Relaxed structures from a DFT study of As on O's site in PbZrO3 (Pbam)

They can include metastable forms and reference structures, such as a clean host or a free molecule. Learned potentials proposed many of the starting structures, and made any amorphous part.

A periodic cell (AsO95Pb32Zr32, charge +4, atomic moments summing to 0.7 μB), relaxed in r2SCAN:
160
Lattice="0 11.8259 -8.2202 0 -11.8259 -8.2202 -11.8314 0 -8.2202" pbc="T T T"
As -10.489 1.48 -22.62
O -10.599 -1.54 -20.609
O -10.177 4.118 -20.53
Pb -10.421 1.536 -19.837
O -5.85 0.021 -18.867
O -11.752 -5.83 -18.651
O -8.817 -0.067 -18.613
O -11.772 0.047 -18.586
O -11.809 5.979 -18.639
Zr -10.429 -7.373 -18.487
Zr -10.295 -1.516 -18.502
Zr -7.392 1.435 -18.475
Zr -10.433 4.511 -18.486
O -11.771 -8.903 -18.301
O -9.096 -3.157 -18.326
O -6.158 -2.775 -18.316
O -11.682 2.859 -18.269
O -8.728 3.019 -18.267
O -5.749 2.827 -18.211
Pb -7.645 -7.319 -16.551
Pb -10.109 -4.373 -16.475
Pb -10.098 7.316 -16.485
O -10.054 -7.082 -16.417
O -7.719 -4.779 -16.446
Pb -7.15 -1.513 -16.421
O -10.601 -1.319 -16.437
O -4.756 -1.213 -16.434
O -7.084 1.077 -16.429
O -1.163 1.073 -16.376
Pb -4.714 1.536 -16.418
Pb -7.677 4.34 -16.436
O -10.075 4.799 -16.425
O -7.717 7.074 -16.431
O -10.657 10.606 -16.413
Pb -10.723 1.464 -16.328
O -5.781 2.861 -14.672
O -3.23 -3.192 -14.551
O -6.164 -2.79 -14.56
O -11.704 2.849 -14.554
O -8.742 3.037 -14.628
O -2.878 3.038 -14.649
O -9.105 8.627 -14.556
O -9.108 -9.218 -14.534
O -11.707 -8.971 -14.537
O -9.135 -3.222 -14.541
O -0.296 -2.616 -14.499
Zr -4.513 -7.404 -14.378
Zr -7.331 -4.47 -14.377
Zr -10.285 -1.503 -14.393
Zr -4.374 -1.487 -14.392
Zr -7.452 1.449 -14.382
Zr -1.707 1.534 -14.405
Zr -10.42 4.451 -14.368
Zr -4.519 4.462 -14.374
Zr -7.32 7.356 -14.379
Zr -10.196 10.203 -14.413
Zr -10.398 -7.242 -14.342
O -5.766 -5.785 -14.273
O -2.836 -0.13 -14.299
O -5.874 5.953 -14.257
O -8.758 11.701 -14.307
O -11.784 -5.841 -14.208
O -8.813 -0.087 -14.237
O -11.742 6.022 -14.21
O -8.689 -6.157 -14.11
O -11.754 0.055 -14.12
O -2.867 -5.957 -14.01
O -5.852 0.019 -14.004
O -2.893 5.846 -13.976
O -8.834 5.869 -13.983
Pb -10.729 1.495 -12.481
Pb -1.801 -7.385 -12.361
Pb -4.148 -4.437 -12.448
Pb -7.057 -1.509 -12.381
O -1.269 1.545 -12.39
O -7.238 -10.009 -12.319
O -4.287 -7.746 -12.329
Pb -10.025 -4.339 -12.278
O -7.562 -4.173 -12.331
O -1.645 -4.039 -12.328
O -4.567 -1.856 -12.331
O -10.52 -1.849 -12.324
Pb -1.202 -1.639 -12.251
Pb -4.772 1.441 -12.323
O -7.216 1.81 -12.333
O -10.204 4.114 -12.321
O -4.315 4.083 -12.328
Pb -7.72 4.4 -12.33
Pb -1.817 4.508 -12.288
Pb -10.042 7.246 -12.296
Pb -4.133 7.406 -12.317
O -7.504 7.716 -12.326
O -4.579 9.96 -12.326
Pb -7.051 10.252 -12.269
Pb -4.674 -10.426 -12.215
Pb -7.677 -7.39 -12.182
O -5.88 0.009 -10.671
O -2.916 5.861 -10.667
O -8.83 -5.974 -10.563
O -2.859 -6.008 -10.608
O -8.835 5.867 -10.63
O -11.718 0.092 -10.52
O -5.902 -5.928 -10.414
Zr -1.577 -10.377 -10.252
Zr -4.486 -7.386 -10.278
Zr -7.313 -4.467 -10.262
Zr -1.445 -4.457 -10.277
Zr -10.313 -1.558 -10.288
Zr -4.394 -1.511 -10.278
O -8.844 -0.062 -10.344
O -2.971 -0.031 -10.34
Zr -7.406 1.439 -10.285
Zr -1.575 1.431 -10.322
Zr -4.493 4.425 -10.283
O -5.934 5.877 -10.314
Zr -7.327 7.38 -10.29
Zr -1.455 7.405 -10.262
Zr -4.373 10.315 -10.253
O -0.234 -2.769 -10.17
O -9.114 -3.195 -10.137
O -6.119 -2.819 -10.057
O -8.725 3.033 -10.061
O -3.196 8.664 -10.061
O -0.221 9.037 -10.092
O -2.841 -8.81 -9.976
O -3.137 -3.108 -10.015
O -5.739 2.807 -10.013
O -2.793 3.058 -10.04
Pb -10.459 1.331 -8.926
Pb -1.765 -7.378 -8.31
Pb -1.223 -1.47 -8.258
Pb -4.67 1.488 -8.284
Pb -1.256 10.343 -8.262
O -4.119 -7.015 -8.214
O -1.759 -4.778 -8.218
Pb -4.21 -4.408 -8.246
Pb -7.154 -1.511 -8.249
O -4.774 -1.157 -8.216
O -7.055 1.066 -8.224
O -1.256 1.188 -8.203
Pb -1.774 4.331 -8.212
O -4.114 4.782 -8.217
O -1.759 7.106 -8.207
Pb -4.205 7.367 -8.179
O -5.92 2.959 -6.468
O -3.211 -3.178 -6.395
O -6.165 -2.778 -6.365
O -2.854 3.034 -6.406
O -0.285 -2.746 -6.307
Zr -1.458 -4.431 -6.169
Zr -4.396 -1.52 -6.174
Zr -1.609 1.434 -6.152
Zr -1.414 7.398 -6.174
Zr -7.285 1.382 -6.135
O -2.881 -0.142 -6.013
O -5.81 0.043 -5.759
Pb -1.202 -1.552 -4.216
O -1.673 -4.04 -4.109
O -1.362 1.73 -4.092
O -2.944 -0.052 -2.19

A periodic cell (AsO95Pb32Zr32, charge +7), relaxed in r2SCAN:
160
Lattice="0 11.8259 -8.2202 0 -11.8259 -8.2202 -11.8314 0 -8.2202" pbc="T T T"
O -11.764 0.224 -22.325
O -10.668 -1.227 -20.588
As -11.535 0.361 -20.555
O -10.565 4.031 -20.589
Pb -9.607 2.063 -20.48
O -5.927 0.031 -18.955
O -8.841 -0.002 -18.611
Zr -10.416 -7.367 -18.488
O -8.863 2.953 -18.549
Zr -10.478 4.516 -18.48
Zr -10.254 -1.484 -18.391
Zr -7.341 1.442 -18.421
O -5.766 2.859 -18.287
O -8.971 -3.01 -18.2
O -6.034 -2.855 -18.222
O -11.755 2.91 -18.14
Pb -10.071 -4.33 -16.478
Pb -7.207 -1.538 -16.497
O -10.627 -1.049 -16.461
O -4.788 -1.006 -16.461
Pb -10.611 1.621 -16.488
O -10.024 4.743 -16.461
O -7.711 7.019 -16.451
O -10.253 -7.26 -16.404
O -7.686 -4.8 -16.437
O -7.049 1.136 -16.411
Pb -4.669 1.531 -16.448
Pb -7.607 4.556 -16.379
Pb -10.124 7.393 -16.413
O -9.02 -3.026 -14.7
O -6.063 -2.838 -14.656
O -11.671 2.841 -14.667
O -2.948 -2.82 -14.59
O -5.615 2.728 -14.571
O -8.626 3.172 -14.583
O -9.019 8.76 -14.632
Zr -1.736 1.424 -14.481
Zr -10.242 10.325 -14.526
O -9.107 -9.016 -14.354
Zr -4.503 -7.374 -14.39
Zr -10.254 -7.187 -14.388
Zr -7.354 -4.387 -14.403
Zr -4.522 -1.486 -14.449
Zr -10.324 -1.429 -14.39
Zr -7.453 1.505 -14.384
O -2.551 3.23 -14.377
Zr -10.414 4.433 -14.387
Zr -4.498 4.466 -14.373
O -6.019 5.809 -14.405
Zr -7.319 7.401 -14.375
O -3.153 0.139 -14.334
O -8.755 11.721 -14.274
O -8.841 0.005 -14.167
O -11.81 5.944 -14.228
O -5.985 -5.917 -14.12
O -3.041 -5.775 -14.093
O -8.904 -5.862 -14.03
O -8.935 5.987 -14.043
O -3.021 5.978 -13.992
O -5.983 -0.045 -13.882
Pb -1.934 -1.777 -12.48
Pb -1.685 4.625 -12.481
Pb -7.315 -1.302 -12.361
Pb -4.786 1.483 -12.365
O -1.124 1.504 -12.357
Pb -10.045 7.229 -12.385
Pb -4.124 7.411 -12.381
Pb -7.121 10.464 -12.404
O -7.457 -10.055 -12.344
O -4.309 -7.64 -12.33
Pb -1.779 -7.459 -12.274
Pb -4.24 -4.588 -12.339
O -7.585 -4.111 -12.333
O -1.686 -4.024 -12.324
O -10.459 -1.814 -12.332
O -4.27 -1.778 -12.33
Pb -10.645 1.53 -12.276
O -7.241 1.89 -12.33
O -10.202 4.133 -12.349
O -4.412 4.19 -12.322
Pb -7.704 4.392 -12.339
O -7.513 7.68 -12.334
O -4.534 10.016 -12.333
Pb -7.334 -7.097 -12.182
Pb -10.032 -4.32 -12.208
O -8.884 -5.945 -10.671
O -6.009 -0.044 -10.708
O -3.076 -5.761 -10.577
O -0.015 0.07 -10.617
O -9.005 6.018 -10.592
O -6.005 -5.97 -10.525
O -0.128 -6.013 -10.459
O -3.115 6.096 -10.543
O -3.028 0.106 -10.357
O -9.016 0.166 -10.395
O -0.034 5.966 -10.422
Zr -1.52 -10.328 -10.278
Zr -4.452 -7.382 -10.251
Zr -7.353 -4.367 -10.26
Zr -1.406 -4.426 -10.274
Zr -10.347 -1.447 -10.29
Zr -4.426 -1.416 -10.252
Zr -7.432 1.517 -10.28
Zr -4.478 4.471 -10.312
Zr -7.334 7.417 -10.305
Zr -1.449 7.437 -10.295
Zr -4.394 10.367 -10.284
O -2.674 -8.602 -10.185
Zr -1.621 1.574 -10.154
O -11.523 2.704 -10.207
O -6.121 5.753 -10.216
O -9.06 -3.074 -10.077
O -8.62 3.199 -10.096
O -5.997 -2.888 -10.002
O -0.073 -2.866 -9.993
O -5.747 2.838 -9.959
O -2.838 3.142 -9.989
O -0.137 8.998 -9.956
O -2.999 -2.916 -9.935
O -3.021 8.909 -9.928
Pb -7.394 4.54 -8.459
Pb -10.431 1.472 -8.418
Pb -1.67 -7.314 -8.261
Pb -4.142 -4.344 -8.301
Pb -4.152 7.344 -8.273
O -1.127 -10.389 -8.173
O -4.069 -7.161 -8.205
O -1.742 -4.828 -8.224
Pb -1.285 -1.568 -8.25
Pb -7.135 -1.493 -8.2
O -4.763 -1.052 -8.197
O -10.602 -1.008 -8.232
O -7.14 1.111 -8.246
O -1.22 1.112 -8.225
Pb -4.644 1.568 -8.224
Pb -1.744 4.44 -8.173
O -4.194 4.833 -8.205
O -1.748 7.123 -8.21
Pb -1.33 10.155 -8.243
O -3.077 -3.035 -6.484
O -0.103 -2.89 -6.471
O -6.085 -2.798 -6.399
O -5.841 2.898 -6.442
O -2.809 3.11 -6.404
O -0.121 9.021 -6.447
Zr -1.411 -4.409 -6.183
Zr -4.372 -1.464 -6.166
Zr -7.389 1.459 -6.248
Zr -1.523 1.484 -6.166
Zr -1.414 7.369 -6.18
O -0.176 -6.11 -5.983
O -3.01 0.068 -5.909
O -0.064 -0.035 -5.794
O -5.91 0.054 -5.742
O -1.667 -4.086 -4.123
Pb -1.247 -1.36 -4.138
Pb -4.532 1.369 -4.12
O -1.368 1.872 -4.119
O -0.081 -0.026 -2.432
O -3.037 0.128 -2.255

A periodic cell (AsO95Pb32Zr32, charge +6, atomic moments summing to 0.9 μB), relaxed in r2SCAN:
160
Lattice="0 11.8259 -8.2202 0 -11.8259 -8.2202 -11.8314 0 -8.2202" pbc="T T T"
O -8.809 -0.051 -22.484
O -10.652 -1.337 -20.577
As -11.535 0.317 -20.551
O -10.592 4.124 -20.594
Pb -9.572 2.107 -20.468
O -5.948 -0.035 -18.89
O -8.876 0.031 -18.587
Zr -10.405 -7.379 -18.486
Zr -10.467 4.506 -18.483
Zr -10.255 -1.502 -18.407
Zr -7.346 1.434 -18.417
O -8.739 3.044 -18.423
O -5.695 2.801 -18.275
O -8.952 -3.009 -18.21
O -6.002 -2.898 -18.223
O -11.682 2.839 -18.194
Pb -10.077 -4.332 -16.48
Pb -7.174 -1.542 -16.53
O -10.627 -1.066 -16.459
O -4.781 -1.042 -16.452
Pb -10.592 1.59 -16.481
O -10.244 -7.216 -16.417
O -7.677 -4.805 -16.437
O -7.027 1.13 -16.403
Pb -4.654 1.503 -16.446
Pb -7.647 4.489 -16.449
O -10.038 4.745 -16.448
O -7.696 7.009 -16.446
Pb -10.134 7.392 -16.411
O -9.011 -3.03 -14.687
O -6.065 -2.841 -14.642
O -2.928 -2.832 -14.564
O -5.604 2.713 -14.554
O -11.641 2.812 -14.641
O -8.613 3.157 -14.597
O -8.995 8.765 -14.625
Zr -1.745 1.393 -14.462
Zr -10.242 10.307 -14.498
O -9.009 -8.934 -14.403
Zr -4.484 -7.377 -14.39
Zr -10.229 -7.181 -14.392
Zr -7.347 -4.391 -14.407
Zr -4.51 -1.51 -14.442
Zr -10.306 -1.437 -14.393
Zr -7.442 1.493 -14.379
O -2.531 3.228 -14.373
Zr -10.404 4.425 -14.38
Zr -4.489 4.449 -14.366
Zr -7.307 7.374 -14.385
O -3.193 0.144 -14.324
O -5.975 5.822 -14.346
O -8.838 0 -14.172
O -5.988 -5.939 -14.116
O -0.059 0.061 -14.096
O -8.914 -5.829 -14.033
O -3.04 -5.8 -14.044
O -8.937 5.98 -14.024
O -3.009 5.963 -13.98
O -5.982 -0.061 -13.876
Pb -1.634 4.584 -12.507
Pb -1.947 -1.798 -12.42
Pb -7.286 -1.328 -12.366
Pb -4.779 1.459 -12.368
O -1.178 1.499 -12.361
Pb -10.018 7.256 -12.379
Pb -4.127 7.374 -12.392
Pb -7.079 10.413 -12.397
Pb -4.679 -10.359 -12.325
O -7.244 -10.034 -12.328
O -4.349 -7.683 -12.319
Pb -1.77 -7.475 -12.289
Pb -4.24 -4.597 -12.33
O -7.574 -4.126 -12.328
O -1.651 -4.049 -12.318
O -10.464 -1.814 -12.326
O -4.3 -1.788 -12.323
Pb -10.64 1.537 -12.286
O -7.247 1.875 -12.322
O -10.181 4.096 -12.342
O -4.399 4.172 -12.316
Pb -7.695 4.384 -12.347
O -7.513 7.678 -12.332
O -4.535 10.007 -12.327
Pb -7.305 -7.104 -12.19
Pb -10.014 -4.333 -12.205
O -8.898 -5.928 -10.655
O -6.019 -0.062 -10.704
O -3.079 -5.776 -10.596
O -0.123 -0.063 -10.623
O -9.006 6.013 -10.602
O -0.14 -6.052 -10.454
O -6.007 -5.996 -10.511
O -3.153 6.123 -10.511
O -9.026 0.174 -10.351
Zr -1.513 -10.337 -10.266
Zr -1.397 -4.45 -10.269
Zr -10.335 -1.455 -10.279
O -3.065 0.125 -10.342
Zr -7.423 1.506 -10.272
Zr -4.464 4.448 -10.313
O -0.058 5.93 -10.348
Zr -7.324 7.395 -10.3
Zr -1.443 7.426 -10.287
Zr -4.364 10.371 -10.282
O -2.66 -8.608 -10.181
Zr -4.431 -7.392 -10.233
Zr -7.349 -4.379 -10.245
Zr -4.432 -1.426 -10.241
Zr -1.609 1.555 -10.177
O -11.495 2.68 -10.192
O -6.119 5.728 -10.217
O -9.046 -3.074 -10.075
O -8.604 3.193 -10.07
O -5.995 -2.9 -9.995
O -2.979 -2.916 -9.967
O -0.037 -2.932 -9.951
O -2.798 3.152 -10.011
O -5.735 2.824 -9.947
O -2.993 8.907 -9.905
O -0.113 8.965 -9.93
Pb -10.42 1.444 -8.412
Pb -7.39 4.512 -8.445
Pb -4.135 -4.354 -8.281
Pb -4.15 7.333 -8.332
O -1.114 -10.385 -8.157
Pb -1.643 -7.332 -8.242
O -4.058 -7.155 -8.194
O -1.753 -4.848 -8.224
Pb -1.257 -1.564 -8.248
Pb -7.122 -1.502 -8.162
O -4.755 -1.086 -8.195
O -10.598 -1.02 -8.222
O -7.115 1.108 -8.232
O -1.198 1.129 -8.227
Pb -4.636 1.545 -8.213
Pb -1.719 4.442 -8.178
O -4.174 4.807 -8.2
O -1.767 7.071 -8.198
Pb -1.293 10.159 -8.231
O -3.072 -3.06 -6.476
O -0.095 -2.903 -6.466
O -0.079 8.946 -6.496
O -6.065 -2.835 -6.395
O -5.787 2.859 -6.431
O -2.78 3.121 -6.37
Zr -1.404 -4.42 -6.18
Zr -4.353 -1.463 -6.156
Zr -7.39 1.459 -6.23
Zr -1.52 1.476 -6.164
Zr -1.412 7.356 -6.176
O -0.191 -6.132 -6.029
O -2.978 0.039 -5.971
O -0.002 5.898 -6.007
O -0.056 -0.052 -5.798
O -5.927 -0.004 -5.788
O -1.639 -4.118 -4.114
Pb -1.215 -1.363 -4.136
O -1.334 1.844 -4.109
O -0.087 -0.056 -2.406
O -3.024 0.122 -2.184

A periodic cell (AsO47Pb16Zr16, charge +1), relaxed in r2SCAN with forces of up to 0.44 eV/Å left:
80
Lattice="-5.9157 0 8.2202 5.9157 0 8.2202 0 11.8259 0" pbc="T T T"
O 0.086 2.8 1.886
Zr -1.399 7.372 2.043
O -0.229 9.1 2
Zr 1.486 4.443 2.087
O 0.061 5.935 2.216
As 0.826 1.148 2.44
O 1.363 10.317 4.029
O -1.875 1.779 4.09
O 1.693 4.028 4.138
Pb -1.811 4.444 4.128
O -1.676 7.766 4.086
Pb -1.126 10.179 4.126
Pb 1.772 7.307 4.16
Pb 1.612 1.573 4.865
O 2.973 5.913 5.726
O -2.926 5.879 5.772
O 0.024 0.069 5.932
O 0.068 5.997 5.925
Zr -1.56 1.44 6.073
O -0.209 9.034 6.129
Zr -4.412 10.286 6.138
Zr 4.377 1.448 6.242
Zr 1.409 4.505 6.21
Zr -1.436 7.376 6.157
Zr 1.529 10.314 6.155
O -2.954 11.761 6.213
O 0.063 2.923 6.27
O 2.705 8.654 6.331
O 3.183 11.543 6.254
O -3.163 8.691 6.359
O -2.861 3.046 6.485
O 3.208 3.208 6.487
Pb -4.537 1.33 7.813
Pb -4.2 7.313 8.116
Pb 4.579 10.423 8.138
O -1.282 1.195 8.222
Pb -1.741 4.25 8.202
Pb 4.189 4.402 8.218
O -4.164 4.824 8.231
O 1.738 4.888 8.218
O -1.754 7.069 8.201
O 4.123 7.096 8.213
Pb 1.727 7.442 8.23
Pb -1.309 10.405 8.208
O 1.147 10.527 8.192
O -4.741 10.612 8.232
O 4.672 1.134 8.252
Pb 1.057 1.393 8.437
O 2.994 3.099 9.894
O -2.791 3.087 9.959
O -3.217 8.56 10.016
O 0.055 2.899 10.071
O 2.705 8.649 10.088
O -0.302 9.08 10.156
Zr -4.281 10.176 10.191
O 3.033 11.66 10.241
Zr -1.649 1.399 10.295
Zr 4.115 1.502 10.279
Zr 1.377 4.449 10.278
Zr -1.427 7.343 10.259
Zr 1.493 10.3 10.257
O -2.548 11.36 10.259
O 0.167 0.178 10.426
O 0.077 6.011 10.453
O -2.916 5.854 10.71
O 3.008 5.879 10.666
Pb 1.805 7.348 12.248
Pb -1.235 10.24 12.247
Pb 1.108 1.473 12.325
O -1.444 1.653 12.333
O 1.644 4.088 12.318
O -1.651 7.795 12.316
O 1.321 10.129 12.315
Pb -1.771 4.409 12.419
O 0.118 0.135 14.192
O 0.016 5.951 14.261
Zr 1.41 4.431 14.379
Zr -1.424 7.401 14.368
O 0.081 2.895 14.514
O -0.233 9.05 14.556

A periodic cell (AsO47Pb16Zr16, charge +3), relaxed in r2SCAN with forces of up to 0.16 eV/Å left:
80
Lattice="-5.9157 0 8.2202 5.9157 0 8.2202 0 11.8259 0" pbc="T T T"
O -0.149 9.005 1.849
O 0.339 2.717 1.915
Zr 1.462 4.451 2.051
O 0 5.914 2.075
Zr -1.448 7.393 2.051
O -1.188 1.675 4.065
O 1.666 4.077 4.103
Pb 1.809 7.333 4.113
O -1.552 7.743 4.113
O 1.239 10.246 4.084
Pb 1.256 1.645 4.227
Pb -1.756 4.542 4.177
Pb -1.155 10.076 4.681
O -2.997 5.954 5.789
O 2.879 6.015 5.789
O -3.078 0.147 6.034
O -0.061 5.812 5.958
O 2.878 0.17 6.138
Zr -1.525 1.478 6.117
Zr -4.313 10.354 6.139
Zr 1.632 10.422 6.146
O -0.146 11.668 6.094
Zr 4.431 1.549 6.193
Zr 1.448 4.459 6.183
Zr -1.449 7.282 6.193
O 0.314 2.726 6.283
O -2.686 3.16 6.343
O 3.254 3.225 6.295
O -0.072 8.929 6.289
O -2.85 8.975 6.301
O 2.991 8.916 6.362
Pb 4.741 10.379 7.657
Pb -4.55 1.439 8.148
Pb 4.245 4.565 8.146
Pb 1.721 7.445 8.128
O -1.235 1.34 8.215
O 4.795 1.259 8.246
Pb -1.693 4.286 8.231
O -4.097 4.758 8.213
O 1.795 4.806 8.212
O 4.1 7.042 8.2
O -1.774 7.055 8.223
Pb -1.139 10.361 8.229
O 1.3 10.56 8.227
O -4.724 10.743 8.223
Pb 1.19 1.48 8.257
Pb -4.19 7.268 8.31
O 3.152 3.192 10.032
O -3.078 8.794 10.049
O 0.237 2.803 10.133
O -2.7 3.174 10.096
O 2.506 8.393 10.116
O -0.19 9.025 10.084
Zr 4.439 1.769 10.231
Zr -4.338 10.252 10.241
O -3.142 0.122 10.344
Zr -1.576 1.442 10.273
Zr 1.444 4.466 10.268
Zr -1.395 7.367 10.273
Zr 1.542 10.272 10.261
O 2.869 0.254 10.393
O 0.083 5.987 10.427
As 4.277 10.783 10.361
O -0.061 11.765 10.482
O -3.032 6.014 10.602
O 3.022 5.856 10.751
Pb 1.17 1.6 12.231
Pb 1.72 7.351 12.167
Pb -1.135 10.357 12.199
O -1.326 1.783 12.331
O 1.623 4.057 12.328
Pb -1.764 4.356 12.341
O -1.584 7.728 12.319
O 1.302 10.08 12.317
O -0.201 11.625 14.163
O -0.103 5.761 14.334
Zr -1.38 7.354 14.341
Zr 1.445 4.416 14.366
O 0.299 2.717 14.523
O 0.013 8.851 14.656

A periodic cell (AsO47Pb16Zr16, charge +3), relaxed in r2SCAN with forces of up to 0.19 eV/Å left:
80
Lattice="-5.9157 0 8.2202 5.9157 0 8.2202 0 11.8259 0" pbc="T T T"
O 0.157 2.687 1.932
O -0.248 9.092 1.973
Zr 1.479 4.45 2.112
Zr -1.42 7.372 2.06
O -0.02 5.864 2.238
As 0.357 1.165 2.902
O -1.261 1.534 3.852
Pb -1.809 4.502 4.075
O -1.636 7.77 4.123
O 1.272 10.197 4.072
O 1.721 4.031 4.152
Pb 1.751 7.337 4.211
Pb -1.189 10.097 4.173
Pb 1.798 1.633 5.01
O 2.995 5.925 5.735
O -2.912 5.858 5.762
O 0.082 6.013 5.945
O 0.16 0.123 5.999
Zr -1.479 1.422 6.086
O -2.902 11.777 6.118
Zr 1.441 4.54 6.226
Zr -1.456 7.341 6.19
Zr -4.379 10.317 6.172
Zr 1.551 10.314 6.169
O 3.256 11.504 6.18
O 0.179 2.895 6.273
O -2.805 2.997 6.309
O 2.691 8.628 6.305
O -0.28 9.067 6.268
O -3.189 8.681 6.402
O 3.276 3.227 6.489
Pb -4.501 1.353 7.924
O 4.724 1.062 8.221
O -1.309 1.292 8.169
Pb -1.753 4.226 8.201
Pb 4.221 4.506 8.199
O -4.14 4.739 8.233
O 1.78 4.918 8.227
O -1.799 7.016 8.216
O 4.139 7.126 8.221
Pb -4.176 7.288 8.181
Pb -1.239 10.265 8.185
Pb 4.567 10.31 8.153
O 1.174 10.512 8.198
O -4.82 10.674 8.231
Pb 1.699 7.462 8.257
Pb 0.998 1.346 8.405
Zr 3.964 1.478 10.026
O 0.086 2.892 10.028
O -2.802 3.094 10.042
O 3.027 3.178 9.962
O -3.133 8.728 9.992
O -0.253 8.989 10.019
O 2.717 8.663 10.128
Zr -4.355 10.214 10.229
O -3.13 0.056 10.31
Zr -1.645 1.425 10.291
Zr 1.349 4.472 10.273
Zr -1.456 7.354 10.286
Zr 1.424 10.245 10.291
O 2.851 11.731 10.268
O 0.009 0.086 10.382
O 0.025 5.994 10.454
O -2.996 5.91 10.68
O 2.983 5.91 10.711
Pb 1.092 1.456 12.267
O -1.305 1.738 12.329
O 1.58 4.091 12.312
Pb 1.765 7.335 12.281
O -1.622 7.797 12.326
O 1.263 10.076 12.345
Pb -1.765 4.433 12.368
Pb -1.229 10.241 12.485
O 0.176 0.155 14.116
O 0.035 5.944 14.301
Zr -1.439 1.473 14.435
Zr 1.433 4.421 14.363
Zr -1.423 7.375 14.371
O -0.306 9.13 14.506
O 0.166 2.844 14.618

A periodic cell (AsO47Pb16Zr16, charge +4, atomic moments summing to 0.7 μB), relaxed in r2SCAN with forces of up to 0.15 eV/Å left:
80
Lattice="-5.9157 0 8.2202 5.9157 0 8.2202 0 11.8259 0" pbc="T T T"
O 0.182 2.727 1.88
O -0.178 9.092 1.878
Zr 1.387 4.428 2.022
Zr -1.389 7.4 2.021
O -0.011 5.904 2.23
As -0.003 0.005 3.924
Pb 2.072 1.836 4.037
Pb -2.071 9.99 4.037
O -1.356 1.501 4.064
O 1.632 4.155 4.098
Pb -1.771 4.632 4.128
Pb 1.775 7.203 4.139
O -1.633 7.67 4.099
O 1.365 10.313 4.066
O 0.002 11.824 5.691
O -2.981 5.928 5.778
O 2.985 5.893 5.78
O 0.002 5.915 5.9
O -2.998 0.022 6.088
O 3.008 11.796 6.086
Zr -1.592 1.54 6.174
Zr 1.396 4.433 6.167
Zr -1.396 7.393 6.168
Zr 1.594 10.287 6.169
Zr 4.44 1.453 6.253
Zr -4.438 10.376 6.255
O 0.12 2.855 6.414
O 3.075 3.017 6.402
O -2.801 3.109 6.359
O 2.794 8.708 6.356
O -3.08 8.802 6.402
O -0.122 8.97 6.416
O -1.16 1.075 8.15
Pb 1.262 1.561 8.103
Pb 4.157 4.532 8.085
Pb -4.155 7.296 8.091
Pb -1.26 10.266 8.103
O 1.161 10.75 8.15
Pb -1.738 4.416 8.243
O -4.148 4.748 8.213
O 1.771 4.856 8.188
O -1.772 6.971 8.188
O 4.146 7.079 8.213
Pb 1.733 7.412 8.242
O 4.814 1.04 8.289
Pb -4.589 1.534 8.258
Pb 4.589 10.291 8.259
O -4.817 10.784 8.289
O 3.066 3.1 9.931
O -3.063 8.732 9.933
O 0.142 2.843 9.963
O -0.136 8.977 9.963
O -2.83 3.018 10.121
O 2.835 8.813 10.124
Zr -1.453 1.434 10.178
Zr 4.266 1.623 10.196
Zr -4.267 10.205 10.202
Zr 1.453 10.392 10.178
O -3.055 0.077 10.336
Zr 1.4 4.435 10.252
Zr -1.402 7.393 10.252
O 3.052 11.754 10.338
O -0.005 5.91 10.415
O 0 0 10.649
O -2.964 5.899 10.632
O 2.957 5.93 10.637
O -1.407 1.756 12.329
O 1.573 4.123 12.298
Pb -1.689 4.575 12.264
Pb 1.688 7.254 12.273
O -1.58 7.7 12.298
O 1.412 10.072 12.331
Pb 1.158 1.436 12.386
Pb -1.159 10.389 12.396
O 0.004 0.003 13.988
Zr 1.407 4.412 14.345
O 0.003 5.917 14.277
Zr -1.407 7.413 14.348
O 0.179 2.796 14.6
O -0.188 9.039 14.592
